First-principles data

Compound, Symmetry, System, lab value, Method, Remark, Result
H2PtO2, "P-3m1, No. 164", in the unit cell of H2NiO2, -, rev-vdW-DF2, without LO-TO splitting, highest zone-center phonon 3212 cm-1
WSeTe, "P-6m2, No. 187", +3% equibiaxial strain in (0001), -, LDA, -, computed smallest direct gap 0.359 eV
HfCrN2, "P4/mmm, No. 123", -, -, PBE, -, volume 10.6 Å³/atom
GaAl2N3, "P3m1, No. 156", -, "GaAl2N3 (alloy, P63mc): band gap 4.87 eV (film, optical transmittance and reflectance)", r²SCAN, -, computed band gap 3.67 eV
Zr6HfCN6, "Cm, No. 8", -1.5% equibiaxial strain in (100), -, PET-MAD-S 1.6 (machine-learned potential), -, volume 11.9 Å³/atom
Cu2InAlO4, P-3m1, -, -, HSE06, -, computed band gap 2.16 eV
Na4H3F, "P4/mmm, No. 123", applied [110]–[001] shear of +0.75%, -, SevenNet-l3i5 (machine-learned potential), -, energy relative to the unstrained cell 0.046 meV/atom; shear stress 0.141 GPa
Sr2HfFeO6, Fm-3m, +0.8% biaxial strain in the (001) plane, -, AM05, -, magnetic moment 0.20 μB/atom